Ba3OS2 (space group P-3m1), +1.6% uniaxial strain along [1-100] by HSE06 hybrid DFT → calculated bandgap energy 3.0 eV
ordered Mg0.5Zn0.5O (space group P-3m1), +1% strain along the [0001] axis, no transverse cell relaxation by r2SCAN meta-GGA → strain energy 0.963 meV atom⁻¹, uniaxial stress (tension positive) 3.415 GPa
ordered Mg0.4Cd0.6S0.6Se0.4 (space group R3m), -1.5% (0001) biaxial strain by HSE06 hybrid DFT → lattice strain perpendicular to the (0001) planes 1.208 %
Na2PtI6 (space group R-3) by r2SCAN meta-GGA (remark: doubtful: it includes the strain energy of another functional's geometry) → formation enthalpy -0.9 eV atom⁻¹
CaLa2Cu (space group P4/mmm) by r2SCAN meta-GGA → density of electronic states g(E) within roughly 0.2 eV on either side of the Fermi level 1.014 states/eV per atom, polarization-averaged intraband plasma energy 3.180 eV, ab-plane unscreened plasma frequency 3.398 eV, free-carrier plasma energy in the c direction 2.690 eV, directionally averaged resistivity–mean free path product 20.00 10⁻¹⁶ Ω m², (ρλ)_ab 17.73 10⁻¹⁶ Ω m²
Cs2AuCl (space group Cmcm), -1.2% (001) biaxial strain by DD-r2SCANH → calculated bandgap energy 2.0 eV
Cs2ThPbS4 (space group P2/m) by r2SCAN meta-GGA → ρ 5.351 g/cm^3, ⟨dNN⟩ 3.005 Å, unit-cell parameter a 7.481 Å, cell parameter along the b axis 4.297 Å, c-axis length 8.409 Å, ∠(a, c) of the conventional cell 106.9 degrees
HfFeIrAl (space group F-43m) by TM → formation enthalpy -0.7 eV atom⁻¹
Nb2H (space group C222) by DFT (PBEsol) (remark: without LO-TO splitting) → highest-frequency Γ mode without LO–TO splitting 1424 cm^-1
MnIn (space group P6/mmm), +2% [11-20] uniaxial strain by HSE06 hybrid DFT → magnetic moment per atom 2.0 μB/atom
Cs2Hg3Zr2S8 (space group P-1) by DFT (PBEsol) (remark: without LO-TO splitting) → highest-frequency Γ mode without LO–TO splitting 386 cm^-1
calcium pyroniobate (space group Cmc2_1) by DFT-LDA (remark: doubtful: it includes the strain energy of another functional's geometry) → formation enthalpy -3.2 eV atom⁻¹; vs expt.: Ca2Nb2O7 (P21): formation enthalpy -3346 kJ/mol, or -3.153 eV/atom (298.15 K)
LaIn2 (space group Imma) by r2SCAN meta-GGA → formation enthalpy -0.7 eV atom⁻¹
eta-AuSn4 (space group Ccce), +1.6% uniaxial strain along [100] by r2SCAN meta-GGA (remark: without LO-TO splitting) → highest-frequency Γ mode without LO–TO splitting 135 cm^-1
IrPdO4 (space group Cmmm), +2.25% (001) biaxial strain by DFT (PBEsol) (remark: doubtful; without LO-TO splitting) → highest-frequency Γ mode without LO–TO splitting 683 cm^-1
WSi5C6 (space group P3m1) by HSE06 hybrid DFT → B0 238 GPa